Calculated properties

Task: estimate the MACE-MPA-0 (machine-learned potential) result for ordered MgGe0.5Si0.5O3 [R3].
Answer: Voigt–Reuss–Hill shear modulus 105.6 GPa, modulus of elasticity (Hill average) 263.9 GPa, elastic stiffness constant C11 372.1 GPa, elastic stiffness constant C12 131.6 GPa, elastic stiffness constant C13 70.46 GPa and elastic stiffness constant C33 309.6 GPa

Q: What does DFT-PBE give for Hf5Al2C3 [R-3m] (at 4 GPa)?
A: The unit cell dimension a is 3.258 Å, the lattice parameter c is 50.63 Å, the crystallographic density D_x is 10.52 g/cc, the average nearest-neighbor distance ⟨d_NN⟩ is 2.393 Å, the minimum distance from Hf to its nearest neighbors is 2.218 Å and the distance from hafnium to the furthest atom in its first coordination sphere is 2.333 Å.

Task: estimate the PET-OMat-S (machine-learned potential) result for Fe5Co6Pt [Pmmm] (+5.4% shear strain between [100] and [001]).
Answer: energy relative to the unstrained structure 13.46 meV per atom and shearing stress 6.804 GPa

Task: estimate the DFT-PBE result for GeMoSi [I4mm] (+4.5% strain applied along the [110] axis) (remark: doubtful).
Answer: average DOS within approximately ±0.2 eV of the Fermi level 0.126 states/eV per atom

In experiments on unstrained K2SiF6 (Fm-3m), the optical gap is 9.6 eV (powder, 7.3 K, exciton peak in synchrotron VUV luminescence excitation spectrum).
Task: estimate the DFT-r2SCAN result for cubic K2SiF6 [Fm-3m] (+3% biaxial strain in the (001) plane, other dimensions held).
Answer: calculated min. direct gap 8.263 eV

Measurements on unstrained SiO2 (P42/mnm) find an optical gap of 8.75 eV (single crystal, 290 K, optical absorption threshold).
Task: estimate the DFT-PBE result for SiO2 (silica) [Fd-3m] (under biaxial strain of -2% in the (110) plane).
Answer: calculated min. direct gap 5.345 eV

Q: What does MACE-MPA-0 (machine-learned potential) give for IrSn4 [Ccce] (-1.5% biaxial strain in the (001) plane)?
A: The energy relative to the unstrained structure is 4.152 meV per atom and the average in-plane stress (tensile positive) is -1.935 GPa.

Q: What does DFT (LDA) give for InS3Sb [C2/m]?
A: The formation energy per atom is -0.47 eV atom⁻¹.

Task: estimate the DFT-PBEsol result for GeSiWZr [Pmm2].
Answer: formation energy per atom -0.24 eV atom⁻¹

Q: What does DFT-PBE give for Co2NiRu3 [P-3m1] (fixed Fe3Co2Ni cell)?
A: The net magnetic moment μ is 0.48 μB per atom.

Q: What does RPBE give for Hf2O8TaTi [P2] (remark: doubtful: it includes the strain energy of another functional's geometry)?
A: The formation energy per atom is -3.06 eV atom⁻¹.

Task: estimate the DFT-r2SCAN result for MnSTe [P-6m2].
Answer: net magnetic moment μ 0.96 μB per atom

Task: estimate the DFT-PBEsol result for AgIn3 [P4/mmm] (remark: doubtful).
Answer: average DOS within approximately ±0.2 eV of the Fermi level 0.375 states/eV per atom

Task: estimate the DFT-PBEsol result for an ultrathin sheet of ReSSe (fixed WSSe cell).
Answer: lowest optical phonon frequency at Γ (imaginary shown as negative) 155.6 1/cm

Task: estimate the DFT-r2SCAN result for CdFe4P4S [I4/mmm].
Answer: net magnetic moment μ 0.85 μB per atom

Task: estimate the DFT-r2SCAN result for W2SeTe3 [P-3m1] (remark: doubtful: it includes the strain energy of another functional's geometry).
Answer: formation energy per atom -0.16 eV atom⁻¹

Q: What does DFT-PBE give for tetragonal perovskite lead titanate (under biaxial strain of -0.5% in the (001) plane)?
A: The perpendicular strain ε_⊥ along the (001) normal is 1.021 %.

Experimentally, Te (P3121) has a = 4.46 Å (trigonal) and a density of 6.24 g/cm³ (hexagonal (trigonal symmetry), 298 K).
Task: estimate the PBE+D3(BJ) result for tellurium-I.
Answer: unit cell dimension a 4.297 Å, lattice parameter c 5.958 Å, crystallographic density D_x 6.670 g/cc, average nearest-neighbor distance ⟨d_NN⟩ 2.936 Å, minimum distance from Te to its nearest neighbors 2.936 Å and distance from tellurium to the furthest atom in its first coordination sphere 2.936 Å

Q: What does PW91 give for IrCo2Al [P4/mmm]?
A: The average DOS within approximately ±0.2 eV of the Fermi level is 1.180 states/eV per atom, the average electron speed at the Fermi level is 2.612 10⁵ m/s, the electron spin polarization in an energy window around E_F is 4.52 % and the maximum spin magnetic moment on a single atom is 0.300 μB.

Task: estimate the DFT-PBEsol result for ORbTeY [Pmm2].
Answer: lowest optical phonon frequency at Γ (imaginary shown as negative) 49.59 1/cm

Q: What does PBE+U give for FeO4Os [C2/m]?
A: The V/N is 10.9 Å³ per atom.

Task: estimate the HSE03 result for Pb3S2Te [P-3m1].
Answer: calculated min. direct gap 0.932 eV

Task: estimate the PBE+U result for Bi2FeO6Sc [R3] (under biaxial strain of +0.5% in the (0001) plane).
Answer: net magnetic moment μ 0.50 μB per atom

Q: What does DFT-r2SCAN give for HfZr2N3 [P-3m1] (-2.4% uniaxial strain along [11-20])?
A: The mean ε_trans is 0.699 %.

Task: estimate the DFT-PBEsol result for iron pyrite (FeS2).
Answer: calculated min. direct gap 0.323 eV

Task: estimate the DFT-PBE result for Al3CoSc2 [P63/mmc].
Answer: net magnetic moment μ 0.00 μB per atom

Task: estimate the DFT-r2SCAN result for ordered Sr0.5Ca0.5S [P4/mmm].
Answer: hole conductivity effective mass (directional harmonic mean) 0.542 mₑ, Voigt–Reuss–Hill shear modulus 38.36 GPa, modulus of elasticity (Hill average) 93.79 GPa, elastic stiffness constant C11 104.7 GPa and elastic stiffness constant C12 43.05 GPa

Q: What does rev-vdW-DF2 give for IrNi3Si8 [R-3m] (under biaxial strain of -1.2% in the (0001) plane)?
A: The average DOS within approximately ±0.4 eV of the Fermi level is 0.261 states/eV per atom.

Q: What does PET-OMat-S (machine-learned potential) give for L12 Ni3Pt (under biaxial strain of +0.75% in the (001) plane)?
A: The energy relative to the unstrained structure is 1.057 meV per atom and the average in-plane stress (tensile positive) is 1.834 GPa.

In the lab, WS2 (P63/mmc) shows a formation enthalpy of -259.4 kJ/mol (thermochemical tables).
Task: estimate the rev-vdW-DF2 result for 3R-tungsten disulfide [R3m].
Answer: formation energy per atom -0.97 eV atom⁻¹

Task: estimate the PBE+U result for Co2CrO6V [C2].
Answer: unit cell dimension a 9.639 Å, unit-cell edge length b 5.109 Å, lattice parameter c 8.746 Å and lattice angle β of the conventional cell 107.9 deg

Q: What does DFT-PBEsol give for CoFe7 [P2/m] (ε = -3% along [010], all other strain components zero)?
A: The average DOS within approximately ±0.2 eV of the Fermi level is 0.939 states/eV per atom, the electron spin polarization in an energy window around E_F is 20.51 %, the maximum spin magnetic moment on a single atom is 2.309 μB and the uniaxial tensile stress (negative in compression) is -11.36 GPa.